{"compound": "TaHf2C3", "space_group": "P-3m1", "system": "on the lattice of TaNb2C3", "method": "PBE", "density of states within about 0.2 eV of the Fermi energy [states/eV per atom]": 0.222}
{"compound": "MoTaW2", "space_group": "P4/mmm, No. 123", "system": "using the TiTaW2 cell parameters", "method": "PBE", "density of states within about 0.2 eV of the Fermi energy [states/eV per atom]": 0.386, "avg. Fermi velocity v_F [10⁵ m/s]": 7.577}
{"compound": "CsCl-type TiRu", "system": "under biaxial strain of +3% in the (110) plane", "method": "PBEsol", "density of states within about 0.2 eV of the Fermi energy [states/eV per atom]": 0.259, "avg. Fermi velocity v_F [10⁵ m/s]": 6.920, "intraband plasma frequency ω_p (isotropic average) [eV]": 4.705, "direction-averaged resistivity scaling figure of merit (ρ_0λ) [10⁻¹⁶ Ω m²]": 15.52, "strain energy per atom [meV/atom]": 28.94, "mean biaxial stress (tension positive) [GPa]": 10.45}
{"compound": "Ta3HfC4", "space_group": "P4/mmm, No. 123", "system": "using the Ta3TiC4 cell parameters", "method": "r2SCAN", "density of states within about 0.2 eV of the Fermi energy [states/eV per atom]": 0.284}
{"compound": "WNbGeSi3", "space_group": "P4mm, No. 99", "method": "PBE", "density of states within about 0.2 eV of the Fermi energy [states/eV per atom]": 0.253}
{"compound": "LaPt2B2C", "space_group": "I4/mmm", "method": "PBEsol", "density of states within about 0.2 eV of the Fermi energy [states/eV per atom]": 0.353}
{"compound": "W", "space_group": "P6/mmm, No. 191", "method": "LDA", "density of states within about 0.2 eV of the Fermi energy [states/eV per atom]": 1.279, "avg. Fermi velocity v_F [10⁵ m/s]": 3.865}
{"compound": "AgAl", "space_group": "P213", "method": "optB86b-vdW", "density of states within about 0.2 eV of the Fermi energy [states/eV per atom]": 0.245}
{"compound": "TaAl2", "space_group": "Fmmm, No. 69", "system": "using the TaW2 cell parameters", "method": "LDA", "density of states within about 0.2 eV of the Fermi energy [states/eV per atom]": 0.491, "avg. Fermi velocity v_F [10⁵ m/s]": 6.865}
{"compound": "A15 V3Rh", "method": "PBEsol", "density of states within about 0.2 eV of the Fermi energy [states/eV per atom]": 0.815, "G_Hill [GPa]": 113.6, "E_Hill [GPa]": 294.0, "single-crystal elastic constant C11 [GPa]": 438.4, "single-crystal elastic constant C12 [GPa]": 136.7, "single-crystal elastic constant C44 [GPa]": 93.88}
{"compound": "CrB-type NiB", "system": "under an applied pressure of 9 GPa", "method": "LDA", "density of states within about 0.2 eV of the Fermi energy [states/eV per atom]": 0.263, "avg. Fermi velocity v_F [10⁵ m/s]": 5.041}
{"compound": "L21 ScPd2Ga", "method": "SCAN", "density of states within about 0.2 eV of the Fermi energy [states/eV per atom]": 0.445, "avg. Fermi velocity v_F [10⁵ m/s]": 6.824}
{"compound": "Ni2AgSi", "space_group": "Fm-3m, No. 225", "method": "r2SCAN", "density of states within about 0.2 eV of the Fermi energy [states/eV per atom]": 0.511, "avg. Fermi velocity v_F [10⁵ m/s]": 6.486}
{"compound": "WMoN", "space_group": "I-4m2, No. 119", "system": "using the WMoC cell parameters", "method": "PBE", "density of states within about 0.2 eV of the Fermi energy [states/eV per atom]": 0.656}
{"compound": "NbCu2Al", "space_group": "Fm-3m, No. 225", "method": "PBEsol", "density of states within about 0.2 eV of the Fermi energy [states/eV per atom]": 0.733, "avg. Fermi velocity v_F [10⁵ m/s]": 2.966, "G_Hill [GPa]": 42.33, "E_Hill [GPa]": 117.0, "single-crystal elastic constant C11 [GPa]": 189.6, "single-crystal elastic constant C12 [GPa]": 154.1}
{"compound": "TiMo2Al", "space_group": "P4/mmm, No. 123", "method": "PBE", "density of states within about 0.2 eV of the Fermi energy [states/eV per atom]": 0.709, "avg. Fermi velocity v_F [10⁵ m/s]": 3.711}
{"compound": "rock-salt ZrN", "space_group": "Fm-3m", "system": "+1.5% uniaxial strain along [110], other dimensions held", "method": "r2SCAN", "density of states within about 0.2 eV of the Fermi energy [states/eV per atom]": 0.330, "avg. Fermi velocity v_F [10⁵ m/s]": 10.24, "intraband plasma frequency ω_p (isotropic average) [eV]": 8.774, "direction-averaged resistivity scaling figure of merit (ρ_0λ) [10⁻¹⁶ Ω m²]": 6.781, "strain energy per atom [meV/atom]": 3.635, "uniaxial normal stress (compression negative) [GPa]": 6.429, "expt.": "ZrN (Fm-3m): plasma energy 7.35 eV (film, 295 K, Drude-Lorentz fit to published optical spectra)"}
{"compound": "hexagonal WC", "space_group": "P-6m2", "system": "+3% biaxial strain in the (0001) plane, other dimensions held", "method": "PBE", "density of states within about 0.2 eV of the Fermi energy [states/eV per atom]": 0.167, "avg. Fermi velocity v_F [10⁵ m/s]": 4.795, "intraband plasma frequency ω_p (isotropic average) [eV]": 3.091, "ω_p (basal plane) [eV]": 3.288, "c-axis Drude plasma frequency [eV]": 2.656, "direction-averaged resistivity scaling figure of merit (ρ_0λ) [10⁻¹⁶ Ω m²]": 26.13}
{"compound": "TiSe", "space_group": "P-6m2, No. 187", "method": "PW91", "remark": "doubtful", "density of states within about 0.2 eV of the Fermi energy [states/eV per atom]": 0.243}
{"compound": "TaVN2", "space_group": "Pmm2", "system": "on the lattice of TaNbN2", "method": "r2SCAN", "density of states within about 0.2 eV of the Fermi energy [states/eV per atom]": 0.072}
{"compound": "Pt3Ni2", "space_group": "P-3m1", "system": "on the lattice of Al3Ni2", "method": "r2SCAN", "density of states within about 0.2 eV of the Fermi energy [states/eV per atom]": 1.607}
{"compound": "hcp Zn", "space_group": "P63/mmc", "method": "PBE+D3", "density of states within about 0.2 eV of the Fermi energy [states/eV per atom]": 0.177, "intraband plasma frequency ω_p (isotropic average) [eV]": 9.262, "ω_p (basal plane) [eV]": 8.530, "c-axis Drude plasma frequency [eV]": 10.58, "direction-averaged resistivity scaling figure of merit (ρ_0λ) [10⁻¹⁶ Ω m²]": 9.102, "basal-plane resistivity scaling figure of merit (ρ_0λ) [10⁻¹⁶ Ω m²]": 10.35, "expt.": "plasma energy 10.01 eV, plasma energy 10 eV"}
{"compound": "Ti2AlN", "space_group": "P6_3/mmc, No. 194", "system": "under biaxial strain of +2.4% in the (0001) plane", "method": "revPBE", "density of states within about 0.2 eV of the Fermi energy [states/eV per atom]": 0.489}
{"compound": "VMoN", "space_group": "I41md", "method": "optB88-vdW", "density of states within about 0.2 eV of the Fermi energy [states/eV per atom]": 0.490}
{"compound": "HfNbSi", "space_group": "P3m1, No. 156", "method": "LDA", "density of states within about 0.2 eV of the Fermi energy [states/eV per atom]": 0.593, "avg. Fermi velocity v_F [10⁵ m/s]": 4.677}
{"compound": "WC-type NbN", "system": "+2% biaxial (11-20) strain at constant perpendicular cell length", "method": "PBEsol", "density of states within about 0.2 eV of the Fermi energy [states/eV per atom]": 0.107, "strain energy per atom [meV/atom]": 21.63, "mean biaxial stress (tension positive) [GPa]": 15.56}
{"compound": "NiAs", "space_group": "P6_3/mmc, No. 194", "system": "using the NiSb cell parameters", "method": "PBEsol", "density of states within about 0.2 eV of the Fermi energy [states/eV per atom]": 0.744, "avg. Fermi velocity v_F [10⁵ m/s]": 4.779, "highest spin magnetic moment among all atomic sites [Bohr magnetons]": 0.000, "intraband plasma frequency ω_p (isotropic average) [eV]": 6.006, "ω_p (basal plane) [eV]": 6.199, "c-axis Drude plasma frequency [eV]": 5.601}
{"compound": "CsCl-type MgAg", "method": "PBEsol", "density of states within about 0.2 eV of the Fermi energy [states/eV per atom]": 0.280, "avg. Fermi velocity v_F [10⁵ m/s]": 12.71, "intraband plasma frequency ω_p (isotropic average) [eV]": 8.510, "direction-averaged resistivity scaling figure of merit (ρ_0λ) [10⁻¹⁶ Ω m²]": 9.116}
{"compound": "TiC", "space_group": "Fm-3m, No. 225", "system": "using the ZrC cell parameters", "method": "PBE", "density of states within about 0.2 eV of the Fermi energy [states/eV per atom]": 0.183, "avg. Fermi velocity v_F [10⁵ m/s]": 5.229, "G_Hill [GPa]": 76.58, "E_Hill [GPa]": 171.7, "single-crystal elastic constant C11 [GPa]": 124.0, "single-crystal elastic constant C12 [GPa]": 51.28, "expt.": "unstrained TiC (cubic, Fm-3m): Young's modulus 448 GPa; unstrained TiC (face centered cubic, Fm-3m): shear modulus 186 GPa"}
{"compound": "Ta3NbC4", "space_group": "Cmmm, No. 65", "method": "PBE", "density of states within about 0.2 eV of the Fermi energy [states/eV per atom]": 0.340}
{"compound": "Hf3MoAl2N2", "space_group": "P3m1, No. 156", "method": "PBEsol", "density of states within about 0.2 eV of the Fermi energy [states/eV per atom]": 0.333}
{"compound": "SrPd5", "space_group": "P6/mmm, No. 191", "method": "PBEsol", "density of states within about 0.2 eV of the Fermi energy [states/eV per atom]": 0.896, "intraband plasma frequency ω_p (isotropic average) [eV]": 4.732, "ω_p (basal plane) [eV]": 4.337, "c-axis Drude plasma frequency [eV]": 5.436, "direction-averaged resistivity scaling figure of merit (ρ_0λ) [10⁻¹⁶ Ω m²]": 9.769, "basal-plane resistivity scaling figure of merit (ρ_0λ) [10⁻¹⁶ Ω m²]": 12.21}